Simulation summary

## Cr3(P2O7)2 (P21/c)
r2SCAN+U results
volume: 11.9 Å³ per atom

## TaMoSi (P-62m)
DFT (r2SCAN) results
volume: 15.2 Å³ per atom

## TiNbSnC (P6_3mc)
DFT (r2SCAN) results
volume: 15.3 Å³ per atom

## PbBi3O7 (C222_1)
DFT (r2SCAN) results
volume: 15.3 Å³ per atom

## KPO3 (Pnma)
DFT (r2SCAN) results
volume: 16.1 Å³ per atom
experiment: volume = 17.11 Å³/atom (diffraction)

## Rb2CuAuF8 (Immm)
DFT (r2SCAN) results
volume: 16.4 Å³ per atom

## Y3ScC2Se2 (P3m1)
DFT (r2SCAN) results
volume: 19.3 Å³ per atom

## VWIrPt (Pmmm)
DFT (r2SCAN) results
volume: 14.4 Å³ per atom

## Y3RhAu2Zn3 (P-62m)
DFT (r2SCAN) results
volume: 20.1 Å³ per atom

## ScHfRuCu (P4mm)
DFT (r2SCAN) results
volume: 16.9 Å³ per atom

## CrNpOSe2 (C2/m)
DFT (r2SCAN) results
volume: 18.4 Å³ per atom

## BaCrF5 (C2/c)
r2SCAN+U results
volume: 17.5 Å³ per atom

## LuAl (Pbcm)
DFT (r2SCAN) results
volume: 21.8 Å³ per atom

## C17H19ClN2S (Pc)
r2SCAN+rVV10 results
volume: 9.7 Å³ per atom

## Nb6AlSb (Pm-3)
DFT (r2SCAN) results
volume: 17.9 Å³ per atom

## C8H4BrNO3 (Pna2_1)
r2SCAN+rVV10 results
volume: 11.0 Å³ per atom

## In3NpF7 (Cm)
r2SCAN+U results
volume: 21.3 Å³ per atom

## ZrCoAl2 (Pnma)
DFT (r2SCAN) results
volume: 15.6 Å³ per atom

## Ba3CaPt (Pm-3m)
DFT (r2SCAN) results
volume: 49.6 Å³ per atom

## MgGe2 (R-3m)
DFT (r2SCAN) results
volume: 20.7 Å³ per atom

## RbK2PuF6 (P21/c)
DFT (r2SCAN) results
volume: 20.5 Å³ per atom

## Pd4AuSn (C2/m)
DFT (r2SCAN) results
volume: 16.1 Å³ per atom

## La4NiRh (P2_1/m)
DFT (r2SCAN) results
volume: 28.8 Å³ per atom

## AgHgCl (Pmn2_1)
r2SCAN+rVV10 results
volume: 23.5 Å³ per atom